Calculated properties

1. Ta4VFe5 intermetallic (space group P4/mmm): MACE-MPA-0 (machine-learned potential) (remark: without LO-TO splitting) ω_max(Γ) 248 cm-1
2. Ag1 As3 Ge2 (space group Cc): PET-OMat-S (machine-learned potential) (remark: without LO-TO splitting) ω_max(Γ) 254 cm-1
3. Ge1 O4 Si1 (space group Cmmm): DFT (PBEsol) (remark: without LO-TO splitting) ω_max(Γ) 871 cm-1
4. titanium nickel germanide TiNiGe (space group P4/nmm): MACE-MPA-0 (machine-learned potential) (remark: without LO-TO splitting) ω_max(Γ) 274 cm-1
5. 2H-AgGaO2 (space group P63/mmc): DFT (r2SCAN) (remark: without LO-TO splitting) ω_max(Γ) 697 cm-1; vs expt.: AgGaO2 (3-layer polytype, R-3m): highest zone-centre phonon 674 cm⁻¹ (powder, Raman)
6. Hf3 Pt1 S7 Se1 (space group P3m1): MACE-MPA-0+D3(BJ) (machine-learned potential) (remark: without LO-TO splitting) ω_max(Γ) 335 cm-1
7. C1 K1 N1 O1 (space group R3m): PET-MAD-S 1.6 (machine-learned potential) (remark: without LO-TO splitting) ω_max(Γ) 2177 cm-1
8. La3In2Ga intermetallic (space group P-3m1): DFT (PBEsol) (remark: without LO-TO splitting) ω_max(Γ) 145 cm-1
9. Ga1 Hg1 Sb1 Se1 (space group R3m): PBEsol+D3(BJ) (remark: without LO-TO splitting) ω_max(Γ) 246 cm-1
10. YAgCd (space group C2/m): hybrid DFT (HSE06) (remark: doubtful: it relaxed to a cell whose proportions differ from the given one's by over 8%; without LO-TO splitting) ω_max(Γ) 164 cm-1
11. Ru7Ga3 intermetallic (space group C2/m): DFT (PBEsol) (remark: without LO-TO splitting) ω_max(Γ) 266 cm-1
12. lithium lutetium platinum germanide LiLuPtGe (space group F-43m): DFT (PBEsol) (remark: without LO-TO splitting) ω_max(Γ) 351 cm-1
13. CoCu intermetallic (space group C2): EAM (force field) (remark: without LO-TO splitting) ω_max(Γ) 303 cm-1
14. O2 Rb5 Rh1 S1 (space group P4/mmm): DFT (PBEsol) (remark: without LO-TO splitting) ω_max(Γ) 692 cm-1
15. Al1 Ga1 Ni1 Sc4 Zn1 (space group R3m): PET-OMat-S (machine-learned potential) (remark: without LO-TO splitting) ω_max(Γ) 302 cm-1
16. Pd3 Se6 Te2 Zr1 (space group P1): PET-OMAD-S (machine-learned potential) (remark: without LO-TO splitting) ω_max(Γ) 266 cm-1
17. copper hafnium phosphide Cu2HfP2 (space group P-3m1): DFT (PBEsol) (remark: without LO-TO splitting) ω_max(Γ) 357 cm-1
18. Hg1 S1 Se1 Zn1 (space group P3m1), (10-10)-plane biaxial strain: -4.5%: Stillinger-Weber (force field) (remark: without LO-TO splitting) ω_max(Γ) 426 cm-1
19. Br1 Ge1 P1 (space group P63mc), at 3 GPa: r2SCAN+D3(BJ) (remark: without LO-TO splitting) ω_max(Γ) 372 cm-1
20. As1 Ga1 In2 P2 (space group Cm): MACE-MPA-0 (machine-learned potential) (remark: without LO-TO splitting) ω_max(Γ) 327 cm-1
21. PbSnHgTe3 (space group Imm2): PET-OMat-S (machine-learned potential) (remark: without LO-TO splitting) ω_max(Γ) 104 cm-1
22. V3NbRu2 (space group P4/mmm): SevenNet-l3i5 (machine-learned potential) (remark: without LO-TO splitting) ω_max(Γ) 290 cm-1
23. P1 Te1 U1 (space group P4/nmm): N12 (remark: without LO-TO splitting) ω_max(Γ) 333 cm-1
24. Ge4 In4 S1 Te3 (space group Pm): PET-OMat-S+D3(BJ) (machine-learned potential) (remark: without LO-TO splitting) ω_max(Γ) 262 cm-1
25. rocksalt cadmium oxide, [001] axis strained uniaxially by +0.75%: DFT (PBEsol) (remark: without LO-TO splitting) ω_max(Γ) 266 cm-1; vs expt.: unstrained CdO (rocksalt, Fm-3m): highest zone-centre phonon 262 cm⁻¹ (infrared measurements)
26. C5H7N11O6 (space group P-1), at 0.5 GPa: rVV10 (remark: without LO-TO splitting) ω_max(Γ) 3401 cm-1
27. LaZr2Sn (space group Cmcm): MACE-MPA-0 (machine-learned potential) (remark: without LO-TO splitting) ω_max(Γ) 167 cm-1
28. IrPt5Cu4 (space group P4/mmm): PET-OMat-S (machine-learned potential) (remark: without LO-TO splitting) ω_max(Γ) 219 cm-1
29. C3 Se8 (space group P-1): PET-OMat-S+D3(BJ) (machine-learned potential) (remark: without LO-TO splitting) ω_max(Γ) 1398 cm-1
30. Hg2 S1 Te2 Zn1 (space group I-4m2): optPBE-vdW (remark: without LO-TO splitting) ω_max(Γ) 207 cm-1
31. ZrTeClI (space group R3m): rVV10 (remark: without LO-TO splitting) ω_max(Γ) 319 cm-1
32. Hg5 S4 Te2 Zn1 (space group P3m1): Stillinger-Weber (force field) (remark: without LO-TO splitting) ω_max(Γ) 432 cm-1